First-principles data

Q: What does r2SCAN+rVV10 give for Cu2Cr2SbS6 [#12]?
A: The calculated band gap is 0.26 eV.

Task: estimate the HSE06 result for the (100) surface of Ba3Au4 [Immm] (10.9 Å film).
Answer: calculated band gap 0.00 eV

Task: estimate the LDA result for a (100) slab of CuAsSe2 [#33] (11.4 Å film) (remark: doubtful: the cell's symmetry or starting geometry may have kept it from a lower structure).
Answer: calculated band gap 0.22 eV

Q: What does HSE06 give for GaAgSe2O8 [#12]?
A: The calculated band gap is 3.26 eV.

Task: estimate the LAK result for the (110) surface of In2F3 [C2/m] (8.2 Å film).
Answer: calculated band gap 1.94 eV

Q: What does LDA give for Ga3InTe2Se2 [#8]?
A: The calculated band gap is 0.33 eV.

Task: estimate the optB88-vdW result for Sr2ZnPAs [Cmc21].
Answer: calculated band gap 0.56 eV

Q: What does HSE06 give for the (010) surface of Sr2Au3Ag [Cm] (7.1 Å film)?
A: The calculated band gap is 0.00 eV.

Task: estimate the LDA result for a (11-20) slab of B4P2AsSb [#160] (6.7 Å film).
Answer: calculated band gap 0.35 eV

Q: What does PBEsol give for the barium calcium ruthenium oxide BaCa3Ru4O12 [#6]?
A: The calculated band gap is 0.00 eV.

Task: estimate the HSE06 result for a thin film exposing the (001) face of scandium aluminum nitride ScAlN2 (about 8 Å thick ({100} on the underlying cubic axes)).
Answer: calculated band gap 1.91 eV

Task: estimate the r2SCAN result for the sodium lithium rhenium iodide NaLiReI6 [#149] (remark: not the ground state).
Answer: calculated band gap 1.22 eV

Task: estimate the HSEsol result for the (110) surface of Ta2MoPd [P4/mmm] (9.1 Å film).
Answer: calculated band gap 0.00 eV

Q: What does TASK give for a sheet of LaI3 [Cmcm] (2 layers)?
A: The calculated band gap is 3.02 eV.
In the lab, bulk LaI3 (Cmcm) shows a band gap of 3.3 eV.

Task: estimate the r2SCAN result for a (11-20) slab of Co3AgCu3 intermetallic [#160] (6.4 Å film).
Answer: calculated band gap 0.00 eV

Task: estimate the HSE06 result for a (11-20) slab of Zn4SSe3 [#156] (9.8 Å film).
Answer: calculated band gap 3.10 eV